Calculated properties

Formula	Space group	System	Theory	Remark	Result	measured
RbGe2SiP3	Pmc2_1	-	HSEsol	-	net spin moment 0.0 Bohr magnetons per atom	-
Tl2Ni3Fe3Te6	P1	-	DFT (r2SCAN)	-	heat of formation -0.2 eV atom⁻¹	-
ScZr17Cu6Ga2Si28S3	Amm2	-	DFT (LDA)	-	net spin moment 0.0 Bohr magnetons per atom	-
CaPdO3	Pnma	-	DFT (r2SCAN)	-	heat of formation -1.7 eV atom⁻¹	-
Ca3Zn3Al10Te20	P1	-	hybrid DFT (HSE06)	-	computed direct band gap 2.34 eV	-
In3SbS2	Pmn2_1	-	r2SCAN+rVV10	-	crystal density 5.98 g/cm³; decomposition energy (negative if stable) 101 meV atom⁻¹; cohesive energy (E_coh) 3.25 eV atom⁻¹; density of states at the Fermi energy 0.31 per eV per atom	-
Sc2Ti3O9	R-3c	-	hybrid DFT (HSE06)	-	computed direct band gap 2.55 eV; crystal density 3.62 g/cm³	-
CuP15	P-1	-	DFT (r2SCAN)	-	volume 22 Å^3/atom	-
Bi3GaO6	Cmc21	(110) surface	DFT (r2SCAN)	-	E_surf 0.4 J/m2	-
Bi3SbSe4S4	Cm	(001) surface plane	r2SCAN+rVV10	-	E_surf 0.2 J/m2	-
ceria (CeO2)	Fm-3m	(111) surface	the study of adsorption in HSE06+D4 (starting from r2SCAN's structures)	-	H2O adsorption energy (HSE06+D4) -0.66 eV	-
YWN3	Pna2_1	-	HSEsol	-	volume 12 Å^3/atom	-
scheelite-type SrZnF4	-	ion: Mn2+, site: Sr	a hybrid's calculation of manganese's light (HSE06 ΔSCF on r2SCAN+U's structure, scaled to measurement)	-	Mn²⁺ photoluminescence (PL) energy 2.52 eV	-
purple plague (AuAl2)	Fm-3m	no spin	DFT (r2SCAN)	-	heat of formation -0.5 eV atom⁻¹	AuAl2 (Fm-3m): formation enthalpy -30.2 kcal/mol (298 K)
Pd4S	P-42_1c	(102) surface plane	DFT (r2SCAN)	-	work function φ 5.0 eV	-
TlFe(CO3)(SeO3)	P1	(01-1) surface	r2SCAN+U+rVV10	may be polar	E_surf 0.3 J/m2	-